Calculated properties

HSE06+D3 gives p-chloranil (C₆Cl₄O₂) (-0.75% biaxial strain in the (001) plane) a longest distance from O to its first shell of neighbours of 1.212 Å. PET-OMat-S (machine-learned potential) predicts that orthorhombic IrAsS (Pmn2₁) has a bulk modulus of 150 GPa. mBEEF gives tetragonal RbAgHgS₂ (I4̄m2) a volume of 26 Å³ per atom. HSE06 predicts that monoclinic Pb₅Te₂I₆ (C2/m) has a calculated smallest direct gap of 1.967 eV. r2SCAN gives tetragonal Ti₂Ge (I4/mcm) a density of states within about 0.2 eV of the Fermi level of 0.463 states/eV per atom, a shear modulus (Hill average) of 99.33 GPa, a Young's modulus (Hill average) of 240.5 GPa, an elastic constant C11 of 246.6 GPa, an elastic constant C12 of 88.24 GPa and an elastic constant C13 of 75.65 GPa. LDA gives trigonal tin dibromide (SnBr₂) (P3̄m1) a calculated band gap of 1.5 eV. When SnBr2 (Pnma) is measured, the band gap is 3.5 eV (single crystal, 300 K, optical absorption). AK13 predicts that monoclinic bismuth tungsten oxide (Bi₂WO₆) (C2/m) (-1.5% uniaxial strain along [010]) (remark: doubtful) has a hole mass (harmonic mean over directions) of 2.361 m_e. PBEsol predicts that orthorhombic Ta₃V₃N₁₀ (Amm2) (+1% biaxial strain in the (001) plane, other dimensions held) has a mean electron mass of 0.56 electron masses. GLLB-SC predicts that wolframite indium orthotantalate (-1% biaxial strain in the (001) plane) has a calculated smallest direct gap of 6.465 eV. HLE17 predicts that alpha-iron sesquioxide (R3̄c) has a net moment of 2.0 μB per atom. As measured, it has a saturation moment per atom of 0.002 μB (α (hematite), in a saturating field, along perpendicular to [111], weak ferromagnetic moment of canted antiferromagnet). WC gives hexagonal HfMnGaC (P6̄m2) (remark: doubtful: it includes the strain energy of another functional's geometry) an energy of formation of -0.4 eV per atom. r2SCAN gives orthorhombic Hf₂C₃ (Cmcm) (on the lattice of Hf2B3) a reflectance at 589 nm of 52.38 %, a refractive index at 589 nm of 3.436, an extinction coefficient at 589 nm of 3.031, a refractive index at 193 nm of 1.850 and an extinction coefficient at 193 nm of 1.968. r²SCAN+D3(BJ) gives trigonal TaWS₂Te₂ (P3m1) an energy of formation of -0.6 eV per atom. PBEsol+SOC predicts that tetragonal Pd₅Mn₂Sb (I4/mmm) (remark: not the ground state) has a density of states within about 0.2 eV of the Fermi level of 0.516 states/eV per atom, a largest spin moment on one atom of 3.748 μB and a largest orbital moment on one atom, in size of 0.016 μB. PBEsol gives CdZn2Bi2 (P-3m1) a density of states within about 0.2 eV of the Fermi level of 0.328 states/eV per atom, a shear modulus (Hill average) of 11.63 GPa, a Young's modulus (Hill average) of 32.32 GPa, an elastic constant C11 of 63.36 GPa, an elastic constant C12 of 44.78 GPa and an elastic constant C13 of 36.58 GPa. r2SCAN predicts that rhombohedral potassium lanthanum sulfide (KLaS₂) (R3̄m) has a bulk modulus of 40 GPa.